- PdPtIn2 in Fm-3m: r2SCAN volume per atom 17.6 Å3/atom
- Ca2ZnSn2O7 in Cmc2_1: r2SCAN+rVV10 volume per atom 12.3 Å3/atom
- Ho3As5O12 in R3: HSE06 volume per atom 14.6 Å3/atom
- Ti48SnSi15 in P-6m2: r2SCAN volume per atom 15.6 Å3/atom
- beta-tungstia in Pbcn: HSEsol volume per atom 13.4 Å3/atom; vs measured: WO3 (P21/c): volume = 13.22 Å³/atom (diffraction)
- Co39Ni40 in I4/m: r2SCAN volume per atom 10.7 Å3/atom
- GeSi3 in R-3m: r2SCAN volume per atom 20.7 Å3/atom
- Cd23PtSe24 in C2/m, no spin: HSE06 volume per atom 23.7 Å3/atom